First-principles data

Task: estimate the PET-OMat-S (machine-learned potential) result for KAuC2 (P42/mmc) (remark: without LO-TO splitting).
Answer: highest zone-center phonon frequency 2012 cm⁻¹
When KAuC2 (P4/mmm) is measured, the highest zone-centre phonon is 1997 cm⁻¹ (powder, Raman).

Task: estimate the DFT-PBEsol result for Ti5Ag3 (P-4m2) (remark: without LO-TO splitting).
Answer: highest zone-center phonon frequency 272 cm⁻¹

Task: estimate the PET-OMAD-S (machine-learned potential) result for HgZn5S4Te2 (R3) (+4.5% shear strain between [11-20] and [0001]) (remark: without LO-TO splitting).
Answer: highest zone-center phonon frequency 317 cm⁻¹

Q: What does DFT-r2SCAN give for LaCrSi2 (Cmcm) (remark: not the ground state; without LO-TO splitting)?
A: The highest zone-center phonon frequency is 370 cm⁻¹.

Q: What does PET-OMat-S (machine-learned potential) give for Zr8Fe3Ni (P422) (remark: without LO-TO splitting)?
A: The highest zone-center phonon frequency is 244 cm⁻¹.

Task: estimate the DFT-PBEsol result for HgSn2ZnTe4 (C2/m) (remark: without LO-TO splitting).
Answer: highest zone-center phonon frequency 134 cm⁻¹

Task: estimate the PET-OMAD-S (machine-learned potential) result for Li3Pb (Fm-3m) (under 3 GPa) (remark: without LO-TO splitting).
Answer: highest zone-center phonon frequency 368 cm⁻¹

Task: estimate the DFT-PBEsol result for Ba4P2ClBr (P2/m) (remark: without LO-TO splitting).
Answer: highest zone-center phonon frequency 229 cm⁻¹

Task: estimate the DFT-PBEsol result for rhombohedral KNbO3 (R3m) (+1% isotropic strain within the (11-20) plane) (remark: without LO-TO splitting).
Answer: highest zone-center phonon frequency 578 cm⁻¹
Experimentally, unstrained KNbO3 (R3m) has a highest zone-centre phonon of 600 cm⁻¹ (A1(TO) frequency).

Q: What does DFT-PBEsol give for zinc-blende BeSe (+1.2% isotropic strain within the (111) plane) (remark: without LO-TO splitting)?
A: The highest zone-center phonon frequency is 508 cm⁻¹.
Experimentally, BeSe (F-43m) has a highest zone-centre phonon of 501 cm⁻¹ (film, Raman scattering).

Task: estimate the DFT-PBEsol result for Nb4Rh4SbAs3 (P-43m) (remark: without LO-TO splitting).
Answer: highest zone-center phonon frequency 244 cm⁻¹

Q: What does PET-OMAD-S (machine-learned potential) give for In3Al2N2P3 (R3m) (+1.2% axial strain in the [1-100] direction) (remark: without LO-TO splitting)?
A: The highest zone-center phonon frequency is 689 cm⁻¹.

Task: estimate the DFT-PBEsol result for Al2PSb (P3m1) (+3% isotropic strain within the (0001) plane) (remark: without LO-TO splitting).
Answer: highest zone-center phonon frequency 401 cm⁻¹

Task: estimate the DFT-PBEsol result for Cu2ZnSiSSe3 (Cm) (+1.6% (001) biaxial strain, out-of-plane dimension fixed) (remark: without LO-TO splitting).
Answer: highest zone-center phonon frequency 429 cm⁻¹

Q: What does PET-OMat-S (machine-learned potential) give for Cd3HgS2Se2 (R3m) (remark: without LO-TO splitting)?
A: The highest zone-center phonon frequency is 262 cm⁻¹.

Task: estimate the DFT-PBEsol result for Ti4TaRh3 (P4/mmm) (lattice parameters set to Ti4TaCu3 values) (remark: without LO-TO splitting).
Answer: highest zone-center phonon frequency 278 cm⁻¹

Q: What does DFT-r2SCAN give for MgSc2Cd (P4/mmm) (remark: without LO-TO splitting)?
A: The highest zone-center phonon frequency is 275 cm⁻¹.

Q: What does PET-MAD-S 1.6 (machine-learned potential) give for Co2SbAsTe2 (P21) (remark: without LO-TO splitting)?
A: The highest zone-center phonon frequency is 274 cm⁻¹.

Task: estimate the DFT-r2SCAN result for ScIrRhGa (F-43m) (lattice parameters set to ScIrCoGa values) (remark: without LO-TO splitting).
Answer: highest zone-center phonon frequency 305 cm⁻¹

Q: What does DFT-HSE06 give for TaS (I41md) (remark: without LO-TO splitting)?
A: The highest zone-center phonon frequency is 396 cm⁻¹.

Q: What does MACE-MPA-0 (machine-learned potential) give for Nb5Mo (Cmmm) (-3.6% uniaxial strain along [010], other dimensions held) (remark: without LO-TO splitting)?
A: The highest zone-center phonon frequency is 244 cm⁻¹.

Q: What does PET-OMat-S (machine-learned potential) give for In2AlN2As (P3m1) (remark: without LO-TO splitting)?
A: The highest zone-center phonon frequency is 693 cm⁻¹.

Task: estimate the DFT-HSE06 result for Hf2MoAu (Fm-3m) (remark: without LO-TO splitting).
Answer: highest zone-center phonon frequency 178 cm⁻¹

Task: estimate the DFT-r2SCAN result for LaYCN2O2 (P3m1) (remark: without LO-TO splitting).
Answer: highest zone-center phonon frequency 2143 cm⁻¹

Q: What does MACE-MPA-0 (machine-learned potential) give for CaYZn4 (Immm) (remark: without LO-TO splitting)?
A: The highest zone-center phonon frequency is 166 cm⁻¹.

Task: estimate the PET-OMAD-S (machine-learned potential) result for monoclinic V6C5 (C2/m) (remark: without LO-TO splitting).
Answer: highest zone-center phonon frequency 809 cm⁻¹

Q: What does rev-vdW-DF2 give for 3R graphite (C) (remark: without LO-TO splitting)?
A: The highest zone-center phonon frequency is 1551 cm⁻¹.
Experimentally, C (diamond, Fd-3m) has a highest zone-centre phonon of 1332 cm⁻¹ (single crystal, Raman).

Task: estimate the DFT-r2SCAN result for WTi2Si6 (C222) (remark: without LO-TO splitting).
Answer: highest zone-center phonon frequency 422 cm⁻¹

Task: estimate the MACE-MPA-0 (machine-learned potential) result for CuPt (P4/mmm) (remark: without LO-TO splitting).
Answer: highest zone-center phonon frequency 200 cm⁻¹

Task: estimate the MACE-MPA-0 (machine-learned potential) result for Al2In2N2PAs (Pmm2) (+2% isotropic strain within the (100) plane) (remark: doubtful: it relaxed to a cell whose proportions differ from the given one's by over 8%; without LO-TO splitting).
Answer: highest zone-center phonon frequency 584 cm⁻¹

Q: What does DFT-HSE06 give for MgTlO6Br (P312) (remark: without LO-TO splitting)?
A: The highest zone-center phonon frequency is 697 cm⁻¹.

Task: estimate the DFT-r2SCAN result for Pd3Si2 (R-3m) (remark: without LO-TO splitting).
Answer: highest zone-center phonon frequency 383 cm⁻¹